First-principles data

1. Sc₅HfTaN₈ (Immm): r²SCAN calculated band gap 0.29 eV
2. Dy6Ni16Si7 (Fm-3m): PBEsol (remark: 4f levels left out) calculated band gap 0.00 eV
3. CsYTe4 (I4/mcm): HSE06 calculated band gap 0.69 eV
4. PbSn₂WSe₅ (Pc): HSE06+D3 calculated band gap 0.74 eV
5. ErBiS₃ (Pnma): HSE06 (remark: 4f levels left out) calculated band gap 2.67 eV
6. nickel perrhenate (NiRe₂O₈) (P3̄m1): r2SCAN+U+rVV10 calculated band gap 4.13 eV
7. KAlSi2S6 (I4/mcm): HSE06 calculated band gap 4.38 eV
8. Pa₃Co₃Sb₄ (I4̄3d): HSE06 calculated band gap 1.09 eV
9. lithium indium oxide (LiInO₂) (R3̄m): DD-r2SCANH with spin-orbit coupling calculated band gap 5.28 eV; vs expt.: LiInO2 (tetragonal, I41/amd): band gap 4.0 eV (powder, UV-vis diffuse reflectance)
10. Zn₂Rh₃O₈ (R3̄m): HSE06 calculated band gap 1.42 eV
11. Ba₂InO₃Cl (P4/nmm): HSE06 calculated band gap 3.48 eV
12. K2Mg4TiF14 (C2/m): HSE06 calculated band gap 6.46 eV
13. Sn₃O₄F₄ (P2₁/c): r2SCAN+rVV10 calculated band gap 2.73 eV
14. Cd6(OH)S5Cl (P21/m): DD-RSH-CAM with spin-orbit coupling calculated band gap 3.04 eV
15. DyRuSi₂ (Cmcm): PBEsol (remark: 4f levels left out) calculated band gap 0.00 eV
16. CsRbLiGaAs2 (C2/m): HSE06+D3 calculated band gap 1.71 eV
17. YSbBr₃ (P3̄): HSE06 calculated band gap 1.77 eV
18. Be₂SiS₂Br₄ (Ibam): HSE06 calculated band gap 4.37 eV
19. Rb₃Mo₂O₈ (C2/m): r2SCAN+U calculated band gap 1.28 eV
20. OsSbSe (P2₁/c): HSE06 calculated band gap 1.81 eV
21. Y₈In₇SbO₂₄ (P1̄): r2SCANh calculated band gap 2.58 eV
22. α-germanium monosulfide: r²SCAN calculated band gap 0.23 eV; vs expt.: band gap 1.56 eV (orthorhombic layered alpha-GeS, 300 K, optical absorption)
23. La₃AgSnS₇ (P6₃): r2SCAN+rVV10 calculated band gap 2.38 eV
24. K₃Mo₄O₁₂ (R3̄): HSE06 calculated band gap 2.61 eV
25. RuTaO₅ (Cc): r²SCAN calculated band gap 0.58 eV
26. Ca3SbO (Pm-3m): r2SCAN+rVV10 calculated band gap 0.00 eV
27. RhTiCl7 (Pnnn): r2SCAN+U calculated band gap 1.58 eV
28. SnV₁₆S₂₄ (P3̄1m): HSE06 calculated band gap 0.00 eV
29. CuBe₂AlTe₄ (I4̄): HSE06 calculated band gap 2.39 eV
30. Sc2TaNb20S40 (P-1): r²SCAN calculated band gap 0.00 eV
31. CuZnBeGaS₄ (P222₁): HSE06 calculated band gap 3.03 eV
32. AgInGe₂O₆ (C2/c): HSE06 calculated band gap 2.89 eV